Ge5Si (Imm2), -0.5% equibiaxial strain in (001) | PBEsol | energy relative to the unstrained cell: 0.497 meV/atom | mean in-plane stress, positive in tension: -0.685 GPa
Cd5Se2Te3 (Cm) | PBE | volume: 33.5 Å³/atom
ScVMo2 (P2/m) | PET-MAD-S 1.6 (machine-learned potential) | formation energy: 0.10 eV/atom
Zn2SeTe (P3m1) | RPBE | elastic constant C13: 22.06 GPa | elastic constant C33: 87.93 GPa | elastic constant C44: 19.08 GPa | Poisson's ratio (Hill average): 0.277 | longitudinal speed of sound in a polycrystal: 3.792 km/s | transverse speed of sound in a polycrystal: 2.107 km/s
FeCo2Ga (Cmmm), (001) plane strained biaxially by +3%, remaining dimensions unchanged | PBEsol | net magnetic moment: 1.27 μB/atom; vs experimental value: unstrained FeCo2Ga (Fm-3m): net moment 1.26 μB/atom
SbTe4 (P4/mcc), +0.8% equibiaxial strain in (001) | PBEsol | lattice constant a: 6.390 Å | lattice constant c: 7.600 Å | density: 6.765 g/cm³ | mean distance to the nearest neighbour: 2.965 Å | shortest distance from Sb to its first shell of neighbours: 3.212 Å | longest distance from Sb to its first shell of neighbours: 3.212 Å
Zn4SeS3 (P-43m), at 10 GPa | SevenNet-0+D3(BJ) (machine-learned potential) | volume: 18.2 Å³/atom
ZrSiC2 (Cm), [001] axis strained uniaxially by -2% | LDA | calculated smallest direct gap: 0.177 eV
CsPbClI2 (Pmmm) | PBE | mean electron effective mass: 0.79 m_e
clinoenstatite (magnesium metasilicate), [100] axis strained uniaxially by +2.4% | PBEsol | lattice constant a: 9.621 Å | lattice constant b: 8.752 Å | lattice constant c: 5.154 Å | density: 3.164 g/cm³ | mean distance to the nearest neighbour: 1.703 Å | shortest distance from O to its first shell of neighbours: 1.599 Å; vs experimental value: MgSiO3 (P21/c): a = 9.607, b = 8.815, c = 5.169 Å (299 K, X-ray powder diffraction, on the paper's own axes); unstrained MgSiO3 (clinoenstatite, P21/c): density 3.2 g/cm³
ZrRuN2 (R-3m) | r2SCAN (remark: doubtful: it includes the strain energy of another functional's geometry) | formation energy: -0.93 eV/atom
MgZnGeSb2 (P-6m2), external pressure of 1.5 GPa | WC | calculated band gap: 0.00 eV
CrB-type CuZr, [001] axis strained uniaxially by +1% | PBEsol | volume: 17.0 Å³/atom
La2TiFeO6 (P4/mmm) | r²SCAN+rVV10 | net magnetic moment: 0.39 μB/atom
SrCuO2 (P4/mmm), lattice fixed to that of CaCuO2 | MACE-MPA-0 (machine-learned potential) | shear modulus (Hill average): 96.20 GPa | Young's modulus (Hill average): 247.6 GPa | elastic constant C11: 358.3 GPa | elastic constant C12: 162.1 GPa | elastic constant C13: 115.8 GPa | elastic constant C33: 271.0 GPa
InGa7P8 (P3m1) | HSE06@PBE | calculated smallest direct gap: 1.747 eV
Pb2LaNbO6 (C2/m), -0.5% biaxial strain in the (010) plane | MACE-MPA-0 (machine-learned potential) | energy relative to the unstrained cell: 0.415 meV/atom | mean in-plane stress, positive in tension: -0.842 GPa
Zr4HfN5 (R-3m) | r2SCAN | formation energy: -1.99 eV/atom
SiSSe, sheet | HSEsol (remark: doubtful) | ionization energy: 6.54 eV
Co2NiAs2O8 (P2_1/c) | r2SCAN | net magnetic moment: 0.00 μB/atom
NaAlAsI (Fmmm), -1% equibiaxial strain in (010) | PBE | lattice constant a: 6.842 Å | lattice constant b: 11.14 Å | lattice constant c: 11.60 Å | density: 3.784 g/cm³ | mean distance to the nearest neighbour: 2.765 Å | shortest distance from Na to its first shell of neighbours: 3.382 Å
CaGa2 (P6_3/mmc), (0001) plane strained biaxially by +2%, remaining dimensions unchanged | revTPSS | density of states within about 0.2 eV of the Fermi level: 0.142 states/eV per atom
yttrium orthoaluminate (R-3c), external pressure of 2.5 GPa | PET-MAD-S 1.6 (machine-learned potential) | volume: 10.0 Å³/atom; vs experimental value: YAlO3 (P63/mmc) at ambient pressure: volume 12.34 Å³/atom (diffraction)
Mg3Se2S (Cmc2_1), (010) plane strained biaxially by +1.5%, remaining dimensions unchanged | HSE06@PBE | calculated band gap: 3.68 eV
TaW3S8 (Pmm2), external pressure of 4 GPa | r²SCAN+D3(BJ) | lattice constant a: 3.177 Å | lattice constant b: 11.77 Å | lattice constant c: 5.508 Å | density: 7.975 g/cm³ | mean distance to the nearest neighbour: 2.401 Å | shortest distance from S to its first shell of neighbours: 2.396 Å
Ge3N2 (R-3m) | PBEsol | density of states within about 0.2 eV of the Fermi level: 0.297 states/eV per atom
B20 AlPt | PBE (remark: doubtful) | density of states within about 0.2 eV of the Fermi level: 0.159 states/eV per atom
V4AgAl11 (P4mm) | PBE | largest spin moment on one atom: 0.000 μB
Pt8GeSi7 (Pm) | PBE (remark: doubtful: it includes the strain energy of another functional's geometry) | formation energy: -0.59 eV/atom
B20 cobalt monosilicide, -1.5% equibiaxial strain in (001) | PBEsol | volume: 10.4 Å³/atom
KLiTa2O6 (C2), (010) plane strained biaxially by +2%, remaining dimensions unchanged | PBE0@PBE | calculated band gap: 6.78 eV
indium monotelluride (R3m) | PBE+D3(BJ) | volume: 35.2 Å³/atom; vs experimental value: InTe (Fm-3m): volume 29.22 Å³/atom (diffraction)